First-principles data

Within hybrid DFT (HSE06), cubic aluminium niobate (F-43m) (on the lattice of AlVO4) is found to have a calculated E_g (direct) of 6.688 eV.

Within hybrid DFT (HSE06), Ba2BiTaO6 (C2/m) (+1% uniaxial strain along [001]) is found to have a calculated E_g (direct) of 3.514 eV. As measured, Ba2BiTaO6 (R-3) has a band gap of 3.2 eV (film, 40 nm, optical absorption).